Simulation summary

HSE06+D3 gives skippenite (Bi2Se2Te) a calculated smallest direct gap of 1.331 eV and a directionally averaged hole effective mass (harmonic mean) of 0.464 m_0. In the lab, Bi2Se2Te (alloy, R-3m) shows a band gap of 0.25 eV (ARPES at 10-80 K).
DFT (PBEsol) gives Fe6C3N2 (R-3m) (at p = 6 GPa) a density of states within about 0.4 eV of the Fermi energy of 0.758 states/eV per atom.
MS0 predicts that the Li-Nb-Rh-In compound LiNbRhIn (F-43m) has a directionally averaged hole effective mass (harmonic mean) of 0.317 m_0.
mBEEF gives TaMn4PtC2 (Immm) (remark: doubtful: it includes the strain energy of another functional's geometry) a formation energy from the elements of -0.1 eV atom⁻¹.
DFT (PBEsol) predicts that TiTa4Fe5 (P4/mmm) has a min. optical phonon freq. at Γ (imag. as negative) of 47.73 cm^-1.
WC gives La2PdZnAs2O2 (P-4m2) a formation energy from the elements of -1.9 eV atom⁻¹.
PET-OMat-S (machine-learned potential) gives the Fe-Co-Pd compound FeCo2Pd (P3m1) a formation energy from the elements of 0.1 eV atom⁻¹.
DFT (PBEsol) gives Nb2BiS6 (C2/m) (-0.5% biaxial strain in the (001) plane) a density of states within about 0.2 eV of the Fermi energy of 0.243 states/eV per atom, an E(ε) − E(0) of 0.634 meV per atom and a mean in-plane stress σ_∥ (positive = tensile) of -0.629 GPa.